Computed values

Crystal	Space group	Case	Functional	Remark	Volume [A^3/atom]	experimental value
YLuV2O8	I-4	-	r2SCAN+D3(BJ)-ATM	-	11.5	-
C2 Hf1 N1 Ti2	No. 156	-	r2SCAN	-	10.7	-
Sr2TlTaO6	Fm-3m	-	AM05	-	14.4	-
Al2 In2 N1 P3	No. 8	-	PET-OMat-S (machine-learned potential)	-	20.4	-
Cs1 Li2 Rb1 Te2	No. 99	-	r2SCAN	-	34.3	-
K2 S1 Se3 Sn1 Th1	No. 6	-	r2SCAN	-	30.5	-
Lu3 S8 Y1	No. 1	-	PBEsol	-	21.2	-
Cs5 K3 S2 Se2	No. 8	+2.4% uniaxial strain along [100]	r2SCAN	-	43.9	-
Ag1 Cu3 Pt1	No. 8	-	HSE06	-	13.9	-
Hf1 O6 Sn1 Ti1	No. 149	at 3 GPa	PET-OMAD-S+D3(BJ) (machine-learned potential)	-	11.0	-
Ag3 Pd5	No. 65	+1.6% uniaxial strain along [010]	r2SCAN	-	15.8	-
Ga2Al2Te5Se	P1	-	PET-MAD-S 1.6+D3(BJ) (machine-learned potential)	-	30.5	-
Mg2 Mo1 O5	No. 63	-	MACE-MPA-0 (machine-learned potential)	-	12.4	-
Au4 Cu1 Mg2	No. 139	-	HSE06	-	17.9	-
Ir1 Mo1 Pt1 Ta1	No. 47	-	MACE-MPA-0 (machine-learned potential)	-	15.7	-
Ag1 Ca1 Cl1 Se1	No. 166	+3% biaxial strain in the (0001) plane	HSE06+D3	-	24.7	-
A15 Ta₃Sn	-	-	HSE06	-	18.5	volume = 18.36 Å³/atom (diffraction)
Cu2 Ti1	No. 191	-	HISS	-	13.2	-
C1 N1	No. 58	-4.5% biaxial strain in the (010) plane	optB88-vdW	-	6.0	-
PbGaAlSe4	P4/nbm	-	PBEsol	-	25.5	-
ordered Mg₀.₅Hg₀.₅S	No. 26	-	LDA	-	23.2	-
Ag4 Au2 Na1 Rb1 S4	No. 12	-	PBEsol	-	25.6	-
Au1 La2 Li1 O2 Te2	No. 115	-0.75% biaxial strain in the (001) plane	r2SCAN+D3(BJ)	-	21.2	-
CaPbF6	R-3	-	r2SCAN	doubtful	16.9	-
Ba1 Ge3 Ir1	No. 42	-	PBEsol	-	20.8	-
ZnS	P6222	-	rVV10	-	18.5	ZnS (16-layer polytype, P63mc): volume = 19.78 Å³/atom (diffraction)
Rh1 Ta1	No. 11	-	PBEsol	-	15.5	-
Br5 Cl1 Ga1 Ge1 Rb1	No. 1	-	PBEsol	-	33.9	-
Cd1 Pb3 Se4	No. 12	-2.25% biaxial strain in the (010) plane	LDA	-	25.7	-
Au2 Ba1 Mg1	No. 166	-	LDA	-	25.1	-
Nb2WAl3	R-3m	-	SevenNet-l3i5 (machine-learned potential)	-	16.4	-
In1 La1 Se3	No. 62	-	mBEEF	-	27.1	-